DFT results

1. orthorhombic Eu3InO6 (space group Cmc21): r²SCAN total magnetic moment per atom 1.8 μB per atom
2. rhombohedral Cs6PbI8 (space group R-3): r2SCAN+rVV10 atomic volume 52 Å3/atom
3. monoclinic ordered Sn1.5Ge0.5S3 (space group P21/m), tin-119 Mössbauer spectra: r2SCAN+rVV10 mean IS (vs. CaSnO3 or SnO2) 1.98 mm/s
4. trigonal Mg5MnSb4 (space group P3m1): r2SCAN+rVV10 bandgap pressure coefficient α_P -23.1 meV/GPa, calculated dE_g/d ln V 1.12 eV, calculated volume deformation potential of the minimum direct band gap -1.00 eV, relative change in magnetic moment per unit volumetric strain, (dM/M)/(dV/V) 0.16, incompressibility K 48.3 GPa
5. rhombohedral AgCu8Se6 (space group R-3): r²SCAN real part of the dielectric function at 633 nm 4.7, imaginary dielectric function ε_2(633 nm) 3.7
6. LaPd9Sn2 (space group P4/mmm): r²SCAN total DOS at the Fermi energy calculated with SOC 0.19 per eV per atom
7. Mo5Cr11 (space group Pm): r²SCAN ρ × λ (worst axis) 29.8 ×10⁻¹⁶ Ω m², degree of spin polarization of the current 1 %
8. trigonal boron monosulfide (BS) (space group P-3m1): r2SCAN+rVV10 incompressibility K 29.6 GPa [measured: BS (rhombohedral r-BS, R-3m): bulk modulus 42.2 GPa (powder, 300 K, synchrotron X-ray diffraction in diamond anvil cell)]
9. orthorhombic WIr3 (space group Pmmn): r²SCAN total DOS at the Fermi energy calculated with SOC 0.55 per eV per atom, cohesive energy per atom with spin-orbit coupling (SOC) 7.02 eV atom⁻¹
10. rhombohedral BiNbSe2 (space group R-3m): r²SCAN calculated energy gap 0.0 eV
11. monoclinic Zr2Mn2C3 (space group C2/m): r²SCAN average partial charge on zirconium by Bader partitioning 1.87 e, average partial charge on manganese by Bader partitioning 0.80 e, average partial charge on carbon by Bader partitioning -1.78 e
12. triclinic Ge2As2O7 (space group P-1): r²SCAN 4s orbital population per Ge atom (occupied states) 0.6, occupied Ge 4s band centre relative to the VBM -7.98 eV, 4p orbital population per Ge atom (occupied states) 1.0, occupied Ge 4p band centre relative to the VBM -4.64 eV, 4s orbital population per As atom (occupied states) 1.4, occupied As 4s band centre relative to the VBM -6.47 eV